1. CsScP<sub>2</sub>S<sub>6</sub> [P312]: r2SCAN+rVV10 shear modulus 9 GPa, modulus of elasticity 25 GPa
2. silver indium telluride (AgInTe<sub>2</sub>) [Pna2<sub>1</sub>], temperature: 900, bands: hse06, carriers: holes, doping: 19: perturbation theory (r2SCAN) electronic relative permittivity ε<sub>el</sub> provided to AMSET 9.1
3. AgAsS2 [Cc]: HSE06 with spin-orbit coupling offset of the lowest direct bandgap above the fundamental bandgap (HSE06 hybrid functional with spin–orbit interaction) 0.38 eV, SOC-induced band gap narrowing (HSE06) 0.02 eV
4. RbNdTe2 [R-3m]: r2SCAN+rVV10 ΔE<sub>f</sub> -1.67 eV atom⁻¹
5. SrB2C8 [Pnna], temperature: 300: Boltzmann equation in PET-MAD, on a structure that the potential relaxed and DFT didn't κ<sub>L</sub>,c(300 K) from MLIP + phonon BTE 58.35 W/m·K
6. Ca<sub>2</sub>LaGeN [P4/mbm], temperature: 300, bands: hse06: derived from Boltzmann transport at a constant relaxation time (r2SCAN's bands fitted to HSE06's, with spin-orbit coupling), and from Boltzmann transport with scattering in proportion to the density of states (r2SCAN's bands fitted to HSE06's, with spin-orbit coupling) intrinsic (undoped) Seebeck coefficient S at 300 K (consensus of both models) 0.0 uV/K
7. SrTa2O6 [P-31m]: HSE06 magnetic moment 0.00 Bohr magnetons per atom
8. InBi [P4/mmm], (211) surface: PBEsol WF 4.03 eV
9. Mg<sub>3</sub>Cd<sub>5</sub>SbN [P4mm]: r2SCAN ΔE<sub>f</sub> -0.33 eV atom⁻¹
10. CuAuO<sub>2</sub> [P2<sub>1</sub>/c], temperature: 300: r2SCAN+U κ<sub>ph</sub> ∥ c (300 K, BTE, r2SCAN with Hubbard U) 14.93 W/m·K
11. YBiO3 [P4/nmm], bands: hse06, direction: fastest, kelvin: 300, field: 300, length: 50, alpha: 0.56: ensemble Monte Carlo (on r2SCAN's valleys corrected by HSE06, with an input set by hand) (remark: with an input chosen by hand, with imaginary phonons left out) electron drift velocity at 300 kV/cm 2.01 10⁷ cm/s, ensemble-averaged electron energy at a field strength of 300 kV/cm 0.182 eV, average electron velocity over the first 50 nm at 300 kV/cm 1.95 10⁷ cm/s, μ<sub>e</sub> along the field (Monte Carlo) 230 cm²/(V s)
12. Fe<sub>3</sub>Al<sub>7</sub>N<sub>10</sub> [R3m]: r2SCAN shear modulus 104 GPa, modulus of elasticity 266 GPa
13. scandia (Sc<sub>2</sub>O<sub>3</sub>) [C2/m]: r2SCAN average volume per atom 12.0 Å3/atom [experiment: Sc2O3 (Ia-3): volume = 11.96 Å³/atom (diffraction)]
14. Ba<sub>7</sub>Bi<sub>8</sub>O<sub>24</sub> [P-4m2]: r2SCAN, for the best-conducting or the mean polarisation ħω_p of the lowest plasmon (most conductive polarisation or polarisation average) 1.70 eV
15. Be<sub>4</sub>S<sub>5</sub> [C2/c]: r2SCAN ΔE<sub>f</sub> -0.98 eV atom⁻¹
16. Sr<sub>3</sub>Nb<sub>3</sub>Mo<sub>4</sub>S<sub>14</sub>F<sub>3</sub> [P1], compare: mixture: RPBE against the same mixture relaxed again E<sub>RPBE</sub>(compound) − E<sub>RPBE</sub>(competing-phase mixture) 34 meV atom⁻¹
17. TaMo3O8 [P1]: r2SCAN (remark: the magnetic order is undecided) magnetic moment 0.00 Bohr magnetons per atom
18. r-BN [R3m], carriers: holes: PBEsol, with HSE06's band energies abs(S) at n<sub>h</sub> = 10¹⁸ cm⁻³ (same model) 650 uV/K, hole density-of-states effective mass (HSE06 bands) 6.09 m0
19. PtSnS4 [P2/m]: r2SCAN+rVV10 bulk modulus B 43 GPa
20. Y2Zr2O7 [Fd-3m]: r2SCAN0 static dielectric constant ε<sub>0</sub> 33.5
21. MgSc<sub>2</sub>O<sub>4</sub> [Fd-3m]: r2SCAN, quasi-harmonic to first order direction-averaged linear expansion coefficient α<sub>L</sub>(300 K) computed with the r2SCAN functional 6.8 ppm/°C, average linear thermal expansion coefficient from 300 to 1000 K calculated with r2SCAN 8.4 ppm/°C, Grüneisen γ (300 K, r²SCAN) 1.18, α<sub>V</sub> B<sub>T</sub> (300 K, r²SCAN) 3.08 MPa/K
22. Rb2Mo3O9(TeO3) [P31c], (0001) surface: r2SCAN surface energy σ 0.34 J/m2
23. Hf<sub>3</sub>Zr<sub>2</sub>C<sub>2</sub> [Cm]: r2SCAN density ρ 10.15 g/cm³, E<sub>hull</sub> (compound itself excluded from the hull) 20 meV atom⁻¹, cohesive energy (E<sub>coh</sub>) 7.21 eV atom⁻¹, D(E<sub>F</sub>) 0.42 per eV per atom
24. HfTi<sub>4</sub>N<sub>5</sub> [I4/m]: r2SCAN shear modulus 183 GPa, modulus of elasticity 452 GPa [experiment: Ti0.8Hf0.2N (alloy, Fm-3m): Young's modulus = 447 GPa (film, Berkovich nanoindentation)]